Simulation summary

* Hf1 O6 Sr2 Zr1 (Fm-3m, No. 225): HSE06 magnetic moment per atom 0.0 Bohr magnetons per atom
* Cd1 Sb1 (P21/c, No. 14): r2SCAN V/N 31 Å^3/atom [experimental value: Cd1 Sb1 (Pbca): volume 28.46 Å³/atom (diffraction)]
* Mg1 N2 Ti1 (R-3m, No. 166): r2SCAN ρ 4.26 g/cm3, energy of cohesion 5.56 eV per atom
* Mn2 O6 Sn1 (P42/mnm, No. 136): r2SCAN magnetic moment per atom 0.0 Bohr magnetons per atom
* Ac2 F4 Se1 (P4mm, No. 99): r2SCANh V/N 21 Å^3/atom
* Lu2Pt2Al (Immm): r2SCAN V/N 20 Å^3/atom
* N5 Ta1 Ti4 (I4/mmm, No. 139): r2SCAN ρ 7.54 g/cm3, energy above the lowest-energy combination of other phases 63 meV/atom, energy of cohesion 6.83 eV per atom, density of states at the Fermi energy 0.40 per eV per atom
* Br1 F1 Fe1 I1 (P-4m2, No. 115): r2SCAN+rVV10 formation energy -1.2 eV per atom
* Ba3AlAs3 (Cmce): r2SCAN+rVV10 ρ 4.86 g/cm3, energy above the lowest-energy combination of other phases -43 meV/atom, energy of cohesion 4.09 eV per atom [experimental value: density 4.87 g/cm³ (orthorhombic, 200 K, from X-ray cell)]
* FeScSbO6 (P-31c): PBE ρ 5.23 g/cm3, energy above the lowest-energy combination of other phases -35 meV/atom, energy of cohesion 5.26 eV per atom, density of states at the Fermi energy 0.44 per eV per atom
* Cl7 Cs1 Fe2 (I4/mmm, No. 139): r2SCAN+U+rVV10 ρ 3.42 g/cm3
* Ca1 O4 Ti2 (Cmcm, No. 63), no spin: r2SCAN+U ρ 4.39 g/cm3, density of states at the Fermi energy 0.382 per eV per atom
* As2 O5 Si1 (P-421m, No. 113): r2SCAN+rVV10 ρ 3.30 g/cm3, energy above the lowest-energy combination of other phases 97 meV/atom, energy of cohesion 5.01 eV per atom
* Pt1 Yb1 (Pnma, No. 62): r2SCAN largest atom-resolved magnetic moment 0.41 μ_B, Js 0.00 T, modulus of the electron spin polarization P(EF) 0.0 %, E(lowest non-FM order) − E(FM) -1 meV per magnetic atom
* FeRe2O8 (P-3m1): r2SCAN V/N 16 Å^3/atom
* Fe2 O4 Pb1 (I-4, No. 82): r2SCAN+U V/N 16 Å^3/atom
* defect pyrochlore CsTaTeO6 (Imma, No. 74): PBE formation energy -1.9 eV per atom
* ThUCP (P4/nmm): r2SCAN V/N 21 Å^3/atom
* B2 Be1 N2 (P3m1, No. 156): r2SCAN calculated Eg^dir 3.85 eV
* Co1 Sc1 Te1 (Pnma, No. 62): r2SCAN largest atom-resolved magnetic moment 0.63 μ_B, Js 0.00 T, modulus of the electron spin polarization P(EF) 0.0 %, E(lowest non-FM order) − E(FM) -7.8 meV per magnetic atom
* As1 Se3 Tl3 (R3m, No. 160): HSE06 calculated Eg^dir 1.02 eV [experimental value: band gap 1.3 eV]
* Mn2V3O8 (C2/m): r2SCAN formation energy -2.4 eV per atom
* Gd2 Si2 Zn1 (P4/mbm, No. 127): r2SCAN E(lowest non-FM order) − E(FM) -22 meV per magnetic atom
* Co1 F6 Fe1 Li1 (P321, No. 150): r2SCAN+U V/N 11 Å^3/atom
* Cr1 N1 (Imm2, No. 44): r2SCAN ρ 5.12 g/cm3, energy above the lowest-energy combination of other phases 258 meV/atom, energy of cohesion 4.74 eV per atom, density of states at the Fermi energy 0.19 per eV per atom [experimental value: Cr1 N1 (NaCl type, Fm-3m): density 6.1 g/cm³ (X-ray density, X-ray powder diffraction), cohesive energy 5.14 eV per atom]
* Ba1 Sb1 Sr1 (I4/mmm, No. 139), element: F: r2SCAN+rVV10 average F binding energy at interstitial sites 6.08 eV per atom, volume expansion upon F insertion -2.9 %, fluorine uptake in atoms per formula unit 0.5, E_hull of the F-filled phase (that phase excluded from the hull) 40 meV/atom, average binding energy of inserted F 6.08 eV
* O3 Ru1 Sr1 (I4/mmm, No. 139): r2SCAN magnetic moment per atom 0.4 Bohr magnetons per atom [experimental value: O3 Ru1 Sr1 (orthorhombic perovskite, Pnma): saturation moment per atom 0.32 μB (single crystal, magnetization)]
* MnMoO4·H2O (C2/c): r2SCAN+U+rVV10 magnetic moment per atom 0.0 Bohr magnetons per atom
* Cu1 O8 Re2 (C2/m, No. 12): r2SCAN+rVV10 formation energy -1.5 eV per atom
* Cr1 O3 Rb3 (P63/mcm, No. 193): r2SCAN magnetic moment per atom 0.0 Bohr magnetons per atom
* Bi2 Fe2 O9 Sr3 (Imm2, No. 44): r2SCAN+U magnetic moment per atom 0.0 Bohr magnetons per atom
* Ba4Fe3HfO12 (Im-3), element: Fe: PBEsol+U+V mean U_LR 7.23 eV, average metal–ligand intersite Hubbard V from linear response 1.41 eV, d-orbital contribution to the valence band maximum from PBEsol+U+V 4 %